Calculated properties

compound & symmetry & system & measured & functional & result \\
\hline
LiGeBiTe3 & P3m1 & - & - & LDA & atomic volume 27 A^3/atom \\
LaNi$_{4}$Ag & F$\bar{4}$3m, no. 216 & with the lattice vectors of LaPt$_{4}$Ag & - & SCAN & computed E$_{gap}$ 0.0 eV \\
AgAu$_{5}$In$_{4}$Sb$_{4}$ & P$\bar{1}$, no. 2 & - & - & PBEsol & atomic volume 23 A^3/atom \\
In3Cu2Co2Sb3 & P3m1 & - & - & HSEsol & atomic volume 19 A^3/atom \\
Cs$_{2}$SnF$_{4}$I$_{2}$ & I4/mmm, no. 139 & - & - & r2SCAN & atomic volume 30 A^3/atom \\
Mg$_{7}$S$_{3}$Te$_{4}$ & R3m, no. 160 & - & - & r2SCAN & heat of formation -1.2 eV/atom \\
B$_{6}$As$_{5}$Sb & Pm, no. 6 & - & - & CAM-B3LYP & computed lowest direct bandgap 4.681 eV; median of the optical transition energies 9.307 eV \\
beta-silicon carbide & - & - & volume = 10.35 Å³/atom (diffraction) & non-SCC DFTB (tight binding) & atomic volume 11 A^3/atom \\
C$_{12}$H$_{4}$Cl$_{4}$S$_{4}$ & P2$_{1}$/c, no. 14 & pressure: 4 GPa & - & r2SCAN+D3(BJ)-ATM & computed lowest direct bandgap 2.421 eV \\
CdZnTe$_{2}$ & R3m, no. 160 & -3% isotropic strain within the (0001) plane & - & PBEsol & cell parameter a 4.289 Å; c 22.28 Å; ρ 6.077 g cm⁻³; mean nearest-neighbour distance 2.647 Å; shortest Cd nearest-neighbour distance 2.740 Å; longest center-to-vertex distance in the Cd coordination polyhedron 2.773 Å \\
Al$_{6}$N$_{3}$P$_{2}$As & Pmm2, no. 25 & - & - & TPSS & D(E) averaged from about 0.4 eV below to about 0.4 eV above E$_{F}$ 0.143 states/eV per atom \\
In$_{2}$Zr$_{2}$Se$_{3}$S$_{3}$ & Pm, no. 6 & - & - & HSE06 & D(E) averaged from about 0.2 eV below to about 0.2 eV above E$_{F}$ 0.394 states/eV per atom \\